Computed values

Crystal	Space group	System	expt.	Method	Remark	Result
tetragonal CuPO2	P4mm	-	-	DFT (PBEsol)	-	electronic DOS in a window of about ±0.2 eV centered on the Fermi energy 0.261 states/eV per atom; ⟨vF⟩ 6.155 10⁵ m/s
Ti	Im-3m	-	volume = 17.68 Å³/atom (298 K, diffraction)	DFT-LDA	-	mean atomic volume 16 Å³ per atom
WO3	Pm-3m	+1.6% biaxial strain in the (110) plane, other dimensions held	-	WC	without LO-TO splitting	highest optical phonon frequency at Γ 568 cm⁻¹
tetragonal Ba2Cu3O4Cl2	I4/mmm	-	-	DFT (PBEsol)	-	electronic DOS in a window of about ±0.4 eV centered on the Fermi energy 0.294 states/eV per atom
rhombohedral GeSb2Se4	R3m	-	-	rev-vdW-DF2	-	mean atomic volume 27 Å³ per atom
hexagonal Li2MgSn	P6_3/mmc	-	-	DFT (PBE)	-	mean atomic volume 22 Å³ per atom
trigonal ordered W0.5Mo0.5N	P3m1	-	-	DFT (PBEsol)	-	mean atomic volume 10 Å³ per atom
cubic FeCoCuPb	F-43m	-	-	MACE-MPA-0 (machine-learned potential)	-	mean atomic volume 15 Å³ per atom
tetragonal MoCu	P4/nmm	-	-	DFT (PBEsol)	-	mean atomic volume 14 Å³ per atom
GeSiO4	P63	at 3 GPa	-	GW (G₀W₀@PBE)	-	calculated bandgap 7.5 eV
rocksalt gallium mononitride	-	-	-	GFN1-xTB (tight binding)	-	relative energy vs. the wurtzite polymorph 381.3 meV/atom
hexagonal Ta2NbN3	P6_3/mmc	-	-	DFT (PBE)	-	E_f -1.2 eV/atom
InGaAlSb3	Imm2	-	-	DFT (PBE)	-	mean atomic volume 32 Å³ per atom
hexagonal tungsten mononitride	P-6m2	with the lattice vectors of TaN	-	DFT (PBE)	without LO-TO splitting	highest optical phonon frequency at Γ 413 cm⁻¹
rhombohedral cadmium gallium oxide	R3m	+3% shear, axes [1-100] and [0001]	-	DFT (PBE)	doubtful	hole effective mass (harmonic mean over directions) 2.168 m_0
monoclinic Ga6AsSb5	Cm	(001)-plane biaxial strain: -0.5%	-	r2SCAN meta-GGA	-	calculated bandgap 0.2 eV
Zn3GeO4	R3m	-	-	vdW-DF	-	me* 0.19 m_0
monoclinic Mo7Ag	C2/m	-	-	EAM (force field)	-	lowest optical phonon frequency at Γ (imaginary shown as negative) 128.4 cm⁻¹
trigonal ordered LiGaS0.5Se1.5	P3m1	-	-	PBE+D3(BJ)	-	theoretical density 4.594 g/cm³; ⟨dNN⟩ 2.437 Å; unit cell dimension a 3.714 Å; unit cell dimension c 12.78 Å; Li-site bond length averaged over the 4 nearest neighbours 2.436 Å
monoclinic WNb	P2_1/m	-	-	DFT (PBEsol)	-	Nb-site bond length averaged over the 8 nearest neighbours 2.778 Å
hexagonal LiFeN	P6_3mc	[0001] axis strained uniaxially by +1.5%	-	DFT (PBE)	without LO-TO splitting	highest optical phonon frequency at Γ 714 cm⁻¹
Ca2SnPCl3	P4/mmm	on the lattice of Ca2SnPBr3	-	rev-vdW-DF2	-	calculated bandgap 0.0 eV
hexagonal ordered W0.75Mo0.25Se2	P-6m2	[1-100] axis strained uniaxially by +1.5%	-	rev-vdW-DF2	-	mean atomic volume 21 Å³ per atom
NaLiSc2Hf4O12	Pm	-	-	MACE-MPA-0 (machine-learned potential)	-	compression modulus 151 GPa